Computed values

1. Sr₃O₂Se in P-3m1: LAK formation enthalpy -2.6 eV per atom
2. Al₄NPAs₂ in Cm: DFT-PBE softest optical mode frequency at q = 0 (negative if unstable) 76.71 cm⁻¹
3. AlGaO₃ in R3m: DFT-PBEsol formation enthalpy -2.5 eV per atom
4. tetragonal TiPbO₃ in P4mm: DFT-PBEsol cell volume per atom 13 Å3/atom [lab value: volume 12.62 Å³/atom (298 K, diffraction)]